ordered In0.2Al0.8P0.8As0.2 in R3m, uniaxially strained by -1% along [1-100] by PBEsol -> cell volume per atom 21.7 Å^3/atom
ordered Sr2.5Ca0.5Ag2Li in C2/m by r2SCAN -> cell volume per atom 30.8 Å^3/atom
Ni2CoIn3 in Cmmm by r2SCAN -> cell volume per atom 17.0 Å^3/atom
Si2N2O in Cc by MACE-MPA-0 (machine-learned potential) -> cell volume per atom 11.5 Å^3/atom [experimental value: Si2N2O (Cmc21): volume = 11.76 Å³/atom (diffraction)]
SnSi6C in P3m1, P = 10 GPa by mBEEF -> cell volume per atom 17.4 Å^3/atom
SrNiAuCd in R3m, +1.5% isotropic strain within the (11-20) plane by SevenNet-l3i5 (machine-learned potential) -> cell volume per atom 24.4 Å^3/atom
bromine in Fmmm, P = 2 GPa by r2SCAN+D3(BJ) -> cell volume per atom 29.9 Å^3/atom [experimental value: Br (Cmce) at ambient pressure: volume = 32.99 Å³/atom (170 K, diffraction)]
LaAgIn2 in R3m by WC -> cell volume per atom 24.3 Å^3/atom
YCo4Sn in Cmmm by PBEsol -> cell volume per atom 14.8 Å^3/atom
laitakarite (Bi4Se2S), P = 3 GPa by GFN1-xTB (tight binding) -> cell volume per atom 25.7 Å^3/atom
K2PtS2 in Cmc2_1, P = 2 GPa by r2SCAN -> cell volume per atom 23.7 Å^3/atom [experimental value: K2PtS2 (Immm) at ambient pressure: volume = 23.82 Å³/atom (diffraction)]
Nb2InB2 in Cmmm by PET-MAD-S 1.6 (machine-learned potential) -> cell volume per atom 13.7 Å^3/atom
GdNi2 in Fd-3m by PBEsol -> cell volume per atom 14.8 Å^3/atom
YFe2Ge2 in I4/mmm by HSE06 (remark: doubtful: it relaxed to a cell whose proportions differ from the given one's by over 8%) -> cell volume per atom 17.1 Å^3/atom
ordered Mg0.75Cd0.25S in P-43m by LDA -> cell volume per atom 22.4 Å^3/atom
NaFePb2O6 in R3 by MACE-MPA-0 (machine-learned potential) -> cell volume per atom 13.5 Å^3/atom
Ge2BiSbSe5 in Cm, uniaxially strained by +1% along [100] by PBEsol -> cell volume per atom 26.0 Å^3/atom
Cs2Rb2TlBr5 in C2 by HSE12s -> cell volume per atom 44.2 Å^3/atom
V2NP in P6_3/mmc by optB88-vdW -> cell volume per atom 11.1 Å^3/atom
AgPbBr2Cl in Pm by PBEsol -> cell volume per atom 34.5 Å^3/atom
Ag2ScGaSSe3 in P1 by r2SCAN -> cell volume per atom 25.3 Å^3/atom
Mn2GeS4 in I-42m by PBEsol -> cell volume per atom 20.6 Å^3/atom [experimental value: Mn2GeS4 (Pnma): volume = 20.55 Å³/atom (diffraction)]
zinc-blende SiGe in F-43m, +1.5% uniaxial strain along [110] by GFN1-xTB (tight binding) -> cell volume per atom 23.3 Å^3/atom
CsErS2 in R-3m, +1.2% isotropic strain within the (0001) plane by PBEsol -> cell volume per atom 28.2 Å^3/atom